Calculated properties

With MACE-MPA-0 (machine-learned potential), we obtain for Cd2HgSe3 (Cc) (-0.75% biaxial strain in the (001) plane) a frequency of the lowest Γ-point optical mode (negative values denote imaginary frequencies) of 25.10 cm-1.
Calculations on Zn$_6$SeTe$_5$ (P3m1) with PET-OMat-S (machine-learned potential) yield a single-crystal elastic constant C44 of 18.08 GPa, a ν$_{VRH}$ of 0.292, a longitudinal wave speed c$_L$ in a polycrystal of 3.679 km s⁻¹, a polycrystalline shear wave velocity of 1.994 km s⁻¹ and an elastic Debye temperature θ$_D$ of 216.7 K.
Calculations on BaOCl (C2/m) with HSE06+D3 yield a Ba-site bond length averaged over the 7 nearest neighbours of 2.904 Å.
Calculations on Sr$_2$NiGe (R3m) with GGA-PBEsol (remark: without LO-TO splitting) yield a top zone-centre optical mode of 216 cm-1.
With LDA, we obtain for ordered Sc$_3$Pd$_2$Al$_{0.5}$In$_{0.5}$ (I4/mmm) a mean density of states in a window of roughly ±0.4 eV centred on E$_F$ of 0.745 states/eV per atom.
Calculations on Sc$_2$Si$_3$ (Imm2) with LDA yield an E$_f$ of -0.61 eV/atom.
Calculations on L12 NbRh$_3$ (under biaxial strain of -3% in the (111) plane) with PET-OMat-S (machine-learned potential) yield a frequency of the lowest Γ-point optical mode (negative values denote imaginary frequencies) of 140.8 cm-1.
Calculations on TiRhP (F$\bar{4}$3m) with r²SCAN yield a conduction-band effective mass of 0.58 m_e.
With GGA-PBEsol, we obtain for TaWMoP$_3$ (R3) a resistivity ρ at 300 K of 14.7 μΩ·cm.
With PBEsol+D3, we obtain for Ni2In-type Mg2Sn (P63/mmc) a mean density of states in a window of roughly ±0.2 eV centred on E$_F$ of 0.403 states/eV per atom.
Calculations on W$_3$VSe$_4$Te$_4$ (Pmm2) with GGA-PBEsol yield a mean density of states in a window of roughly ±0.4 eV centred on E$_F$ of 0.327 states/eV per atom.
With HSE, we obtain for RbVTe$_3$ (C222$_1$) (remark: without LO-TO splitting) a top zone-centre optical mode of 316 cm-1.
With HISS, we obtain for AgCuF$_6$ (R$\bar{3}$) (under biaxial strain of -1.2% in the (11$\bar{2}$0) plane) a total magnetic moment per atom of 0.00 μ_B/atom.
Calculations on KAsS2 (P-3m1) with PET-OMat-S+D3(BJ) (machine-learned potential) yield a cell volume per atom of 22.7 A^3/atom.
With GGA-PBEsol, we obtain for Sr$_2$AlO$_3$H (I4mm) a cell volume per atom of 12.7 A^3/atom.
With HSE, we obtain for ScCo$_2$Sn (Fm$\bar{3}$m) (remark: doubtful) a cell volume per atom of 16.3 A^3/atom. In experiments on it, the volume is 14.81 Å³/atom (diffraction).
With MGGAC, we obtain for WOF$_3$ (Cmcm) a mean density of states in a window of roughly ±0.2 eV centred on E$_F$ of 0.721 states/eV per atom.
Calculations on gray selenium (+2.25% shear deformation between [0001] and [1$\bar{1}$00]) with PBEsol on HSE06 bands + spin-orbit coupling yield a mean mobility of electrons over crystal directions at 300 K of 298.8 cm² V⁻¹ s⁻¹. When unstrained Se (P3121) is measured, the electron mobility is 2 cm²/(V s) (293 K).
With HSE, we obtain for CsHF (C2/m) (remark: doubtful) a conduction-band effective mass of 1.65 m_e.
Calculations on Hg4SSeTe2 (P3m1, #156) (in the unit cell of Cd4SSeTe2) with PET-OMAD-S (machine-learned potential) (remark: without LO-TO splitting) yield a top zone-centre optical mode of 253 cm-1.
With PET-MAD-S 1.6+D3(BJ) (machine-learned potential), we obtain for zirconia (P4$_2$/nmc) (under uniaxial strain of +3% in the [100] direction) a cell volume per atom of 11.3 A^3/atom. In the lab, unstrained ZrO2 (P42/nmc) shows a volume of 11.13 Å³/atom (diffraction).
Calculations on ordered PtS$_{0.5}$Se$_{1.25}$Te$_{0.25}$ (P3m1) (+1.5% equibiaxial strain in (0001), other strain components zero) with r²SCAN+D3(BJ) yield an average nearest-neighbor distance of 2.514 Å, a minimum first-shell coordination distance d$_{min}$ of S of 2.460 Å and a maximum first-shell bond length around sulfur of 2.462 Å.
With r²SCAN, we obtain for PbGe$_4$ (R3m) (remark: metallic, and in good metals electrons carry most of the heat; the lattice part leaves out scattering by electrons, so may be too high) a frequency of the lowest Γ-point optical mode (negative values denote imaginary frequencies) of 27.24 cm-1 and a phonon thermal conductivity κ$_{ph}$ in the plane normal to c at 300 K of 12.11 W/(m·K).
Calculations on Rb$_2$AuBr (R$\bar{3}$m) with GGA-PBEsol yield a conduction-band effective mass of 0.38 m_e.
With mTASK, we obtain for PtSnS4 (C2/m) a calculated band gap of 1.85 eV.
With GGA-PBEsol, we obtain for LuAuGe (P63mc) (+1% uniaxial strain along [1-100]) a mean density of states in a window of roughly ±0.2 eV centred on E$_F$ of 0.196 states/eV per atom, a ħω_p (directional average) of 1.718 eV, a ρ$_{0λ}$ averaged over transport directions of 79.72 10⁻¹⁶ Ω m², an E(ε) − E(0) of 0.658 meV/atom and a uniaxial tensile stress (negative in compression) of 1.107 GPa.
Calculations on VGaF$_6$ (R$\bar{3}$) (under biaxial strain of +2.25% in the (0001) plane) with SevenNet-l3i5 (machine-learned potential) yield an E(ε) − E(0) of 1.699 meV/atom and a mean in-plane stress (negative in compression) of 0.925 GPa.
With PET-OMAD-S (machine-learned potential), we obtain for Sr$_3$Tl$_2$As$_4$ (C2/m) (remark: without LO-TO splitting) a top zone-centre optical mode of 180 cm-1.
Calculations on ordered Zr$_{0.25}$Ti$_{0.75}$Au (P4mm) with GGA-PBEsol (remark: without LO-TO splitting) yield a top zone-centre optical mode of 273 cm-1.
With GGA-PBEsol, we obtain for ordered Sn$_{0.5}$Si$_{0.5}$HfO$_4$ (Immm) an E$_f$ of -2.87 eV/atom.
With HSE12s, we obtain for DyIrSi$_3$ (I4mm) a calculated band gap of 0.00 eV.
With HSE, we obtain for Nb5Mo (Cmmm) a cell volume per atom of 17.4 A^3/atom.